## Cu3P [P-3m1, #164]
RPBE results
remark: doubtful: it includes the strain energy of another functional's geometry
formation enthalpy: 0.06 eV/atom
experiment: Cu3P (P63cm): formation enthalpy = -152.3 kJ/mol (298 K)

## V3Mn3Sn2 [Pm, #6]
MACE-MPA-0 (machine-learned potential) results
V/N: 14.9 A^3/atom

## BaCdSb2 [I4/mmm, #139], (001) biaxial strain, ε∥ = -4.5%, ε⊥ = 0
PBEsol results
E_strained − E_unstrained: 51.41 meV/atom
average in-plane normal stress (+ tensile, − compressive): -6.621 GPa

## MgMnSe2 [Cm, #8]
PBE results
harmonic mean of the directional hole effective masses: 0.446 m0
maximum spin magnetic moment on a single atom: 4.347 μ_B

## PdAu2Ag2Sb [P-4m2]
PBEsol results
electronic density of states near the Fermi level (within about 0.2 eV): 0.413 states/eV per atom

## CdCoO2 [R-3m], -3.6% biaxial strain in the (11-20) plane, other dimensions held
PBEsol results
remark: doubtful
E_strained − E_unstrained: 36.65 meV/atom

## SbBPAs [R3m, #160]
r²SCAN results
formation enthalpy: 0.01 eV/atom

## α-ZrSi [Pnma, #62]
r²SCAN results
electronic density of states near the Fermi level (within about 0.4 eV): 0.279 states/eV per atom

## half-Heusler ZrCoBi, uniaxially strained by +1.5% along [110]
r²SCAN results
V/N: 19.8 A^3/atom

## ordered Ta0.2Nb0.8C [C2/m, #12], uniaxially strained by +3% along [010]
PBEsol results
electronic density of states near the Fermi level (within about 0.2 eV): 0.351 states/eV per atom
E_strained − E_unstrained: 13.83 meV/atom
uniaxial tensile stress (negative in compression): 13.55 GPa

## GaGe [I-4m2, #119], using the SnGe cell parameters
r²SCAN results
electronic density of states near the Fermi level (within about 0.2 eV): 0.552 states/eV per atom

## LaBi3O8 [Cm, #8]
PBEsol results
me*: 2.09 m0

## ScInGaN3 [P3m1, #156]
PBEsol results
me*: 0.14 m0

## GeTiO3 [Pm-3m, #221]
WC results
lowest optical phonon frequency at Γ (imaginary shown as negative): -238.9 1/cm

## ordered CdS0.5Te0.5 [P3m1, #156]
PET-OMat-S (machine-learned potential) results
V/N: 31.0 A^3/atom

## AlN
GW (G0W0@PBE) results
calculated direct gap Eg,dir: 5.500 eV
experiment: band gap = 6.2 eV (adamantine, 300 K)

## Hf2ZrC3 [Cmcm, #63], (001) biaxial strain, ε∥ = -2.4%, ε⊥ = 0
LDA results
electronic density of states near the Fermi level (within about 0.4 eV): 0.141 states/eV per atom

## ordered Cd0.5Hg0.25Zn0.25S [P3m1, #156]
PBE0@PBE results
calculated energy band gap: 2.31 eV

## ordered Na0.5Li0.5Ta0.5Nb0.5O3 [R3, #146], uniaxially strained by +1% along [1-100]
PBE results
E_strained − E_unstrained: 0.445 meV/atom
uniaxial tensile stress (negative in compression): 1.480 GPa

## ThCoGa4 [Cmcm, #63], uniaxially strained by -4.5% along [001]
PET-OMat-S (machine-learned potential) results
V/N: 17.8 A^3/atom

## SnC [P63mc, #186], (0001) biaxial strain, ε = +1%
LDA results
me*: 0.09 m0

## ordered Ge0.5Si0.5O2 [Cmmm, #65], (001) biaxial strain, ε = +0.75%
PBE results
calculated direct gap Eg,dir: 2.516 eV

## KCoF3 [P4/mmm, #123], +1.6% strain along the [110] axis, no transverse cell relaxation
PBEsol results
calculated energy band gap: 0.00 eV

## L12 Ag3Au
PBE results
formation enthalpy: -0.05 eV/atom

## Mn6AlSi [Pm-3, #200]
SevenNet-l3i5 (machine-learned potential) results
remark: without LO-TO splitting
highest-frequency Γ mode without LO–TO splitting: 378 1/cm

## Ga2AlN3 [Cm, #8], (001) biaxial strain, ε = +0.75%
HSE06@PBE results
calculated energy band gap: 3.81 eV
experiment: Ga2AlN3 (alloy, P63mc): band gap = 4.09 eV (film, photoluminescence peak)

## ordered PbS0.5Se0.5 [Pmm2, #25]
PBE results
formation enthalpy: -0.55 eV/atom

## WTa2 [P-3m1, #164]
PBE results
remark: without LO-TO splitting
highest-frequency Γ mode without LO–TO splitting: 162 1/cm

## GaAl2As3 [Imm2, #44], uniaxially strained by -1.2% along [100]
MACE-MPA-0 (machine-learned potential) results
E_strained − E_unstrained: 1.030 meV/atom
uniaxial tensile stress (negative in compression): -1.171 GPa

## MgCl2 [P42/mnm, #136], (001) biaxial strain, ε = +2%
PBEsol+D3 results
harmonic mean of the directional hole effective masses: 1.474 m0
E_strained − E_unstrained: 3.538 meV/atom
average in-plane normal stress (+ tensile, − compressive): 1.385 GPa

## ordered CsCl0.5Br0.5 [P4/mmm, #123]
WC results
calculated energy band gap: 4.29 eV

## ordered Ta0.75Nb0.25NO [Cm, #8], (100) biaxial strain, ε = -1%
r²SCAN results
me*: 0.94 m0